Calculated properties

PBE+D3(BJ) gives hexagonal gallium(II) sulfide a cell volume per atom of 22 Å³ per atom. Measurements on it find a volume of 21.57 Å³/atom (diffraction).

DFT (PBEsol) gives In2AlGaO6 (R3) a cell volume per atom of 11 Å³ per atom.